Calculated properties

As measured, AlF3 (Cmcm) has a = 6.931, b = 12.002, c = 7.134 Å (diffraction, on the paper's own axes). As measured, AlF3 (trigonal, R-3c) has a density of 3.1 g/cm³. Within DFT (PBE), AlF3 (Cmcm) is found to have a lattice constant a of 7.030 Å, a lattice constant b of 12.17 Å, a lattice constant c of 7.258 Å, a density of 2.695 g/cm³ and a mean distance to the nearest neighbour of 1.823 Å.
Within DFT (PBEsol), La2MnCoPb2 (P-4m2) is found to have a lattice constant a of 4.609 Å, a lattice constant c of 7.028 Å, a density of 8.966 g/cm³ and a mean distance to the nearest neighbour of 2.867 Å.
CsYTi2O6 (P4/mmm) (at p = 7.5 GPa) was studied in DFT (PBE), where its lattice constant a equals 3.933 Å, its lattice constant c equals 7.722 Å, its density equals 5.749 g/cm³, its mean distance to the nearest neighbour equals 2.092 Å, its shortest distance from O to its first shell of neighbours equals 1.896 Å and its longest distance from O to its first shell of neighbours equals 1.985 Å.
TiTaCo2 (P4/mmm) was studied in DFT (PBE), where its lattice constant a equals 2.859 Å, its lattice constant c equals 6.614 Å, its density equals 10.65 g/cm³ and its mean distance to the nearest neighbour equals 2.556 Å.
Within DFT (PBE), Mg2AuIn (Pmm2) (biaxial ε_∥ = -2%, (010) plane) is found to have a lattice constant a of 3.392 Å, a lattice constant b of 4.581 Å, a lattice constant c of 5.304 Å, a density of 7.262 g/cm³, a mean distance to the nearest neighbour of 2.926 Å and a shortest distance from In to its first shell of neighbours of 2.982 Å.
TiSnS4 (P3m1) (-1.5% uniaxial deformation along [11-20]) was studied in PBE+D3(BJ), where its lattice constant a equals 3.525 Å, its lattice constant c equals 11.52 Å, its density equals 3.987 g/cm³, its mean distance to the nearest neighbour equals 2.486 Å, its shortest distance from Sn to its first shell of neighbours equals 2.535 Å and its longest distance from Sn to its first shell of neighbours equals 2.550 Å.
Within DFT (PBE), Sr5Rh10Co4Si10 (Fmmm) is found to have a lattice constant a of 5.675 Å, a lattice constant b of 10.00 Å and a lattice constant c of 34.07 Å.
Within DFT (PBEsol), FeCo5 (P2/m) is found to have a lattice constant a of 4.255 Å, a lattice constant b of 2.461 Å, a lattice constant c of 6.024 Å, a density of 9.226 g/cm³, a mean distance to the nearest neighbour of 2.442 Å and a β of the conventional cell of 90.10 °.
ordered SrGa1.5Al2.5 (P2) (at p = 2 GPa) was studied in DFT (PBEsol), where its lattice constant a equals 6.138 Å, its lattice constant b equals 6.157 Å, its lattice constant c equals 6.249 Å, its density equals 4.168 g/cm³, its mean distance to the nearest neighbour equals 2.714 Å and its shortest distance from Sr to its first shell of neighbours equals 3.272 Å.
InGa2P3 (I-4m2) (+0.75% biaxial strain in the (110) plane) was studied in DFT (PBEsol), where its lattice constant a equals 3.940 Å, its lattice constant c equals 16.95 Å, its density equals 4.383 g/cm³, its mean distance to the nearest neighbour equals 2.400 Å, its shortest distance from In to its first shell of neighbours equals 2.520 Å and its longest distance from In to its first shell of neighbours equals 2.520 Å.
Ni2Zn2Ta2O9 (P-3c1) was studied in PBE+U, where its lattice constant a equals 5.210 Å and its lattice constant c equals 14.23 Å.
Within DFT (PBE), AlSc2N3 (Immm) (+0.5% uniaxial deformation along [001]) is found to have a lattice constant a of 3.084 Å, a lattice constant b of 4.458 Å, a lattice constant c of 9.283 Å, a density of 4.135 g/cm³, a mean distance to the nearest neighbour of 2.146 Å and a shortest distance from Sc to its first shell of neighbours of 2.180 Å.